Computed values

Within HSEsol, tetragonal W5Si3 (pressure: 12 GPa) is found to have a theoretical VBM–CBM gap of 0.00 eV. When W5Si3 (I4/mcm) at ambient pressure is measured, the band gap is 0 eV (a metal, no gap).
rhombohedral Mo3NbHf2 in R-3m, rhombohedral was studied in r2SCAN+SOC, where its mean density of states in a window of roughly ±0.2 eV centred on EF equals 0.561 states/eV per atom.
monoclinic C4H4N8O2 in P2_1/c, monoclinic (pressure: 3 GPa) was studied in N12-SX, where its theoretical VBM–CBM gap equals 3.22 eV.
Within r2SCAN+rVV10, Pb2ZrTiN4 in P4mm (remark: doubtful) is found to have a conduction-band effective mass of 0.39 m_0.